Computed values

[SCAN+rVV10] Ga₂S₂Te [Cc, no. 9]: formation energy = -0.6 eV per atom
[r2SCAN+D3(BJ)-ATM] Na3AgCl3Br [Pm-3m]: formation energy = -1.7 eV per atom
[PBEsol] ordered Sn₀.₅Si₂.₅As₄ [Pm, no. 6]: formation energy = 0.1 eV per atom
[r²SCAN] Y₃Pd₂Ga [P4/mmm, no. 123]: formation energy = -0.8 eV per atom
[HSE06] Ca2MgO3 [P-3m1]: formation energy = -2.8 eV per atom
[SevenNet-l3i5+D3(BJ) (machine-learned potential)] SeAsPO6F2 [P3]: formation energy = -1.4 eV per atom
[AM05] B2 CoZr [Pm-3m] (remark: not the ground state): formation energy = -0.3 eV per atom; vs experiment: formation enthalpy = -71.6 kJ/mol (298 K, direct synthesis calorimetry)
[optB88-vdW] Hg₂BC₂ [I4/mmm, no. 139]: formation energy = 1.2 eV per atom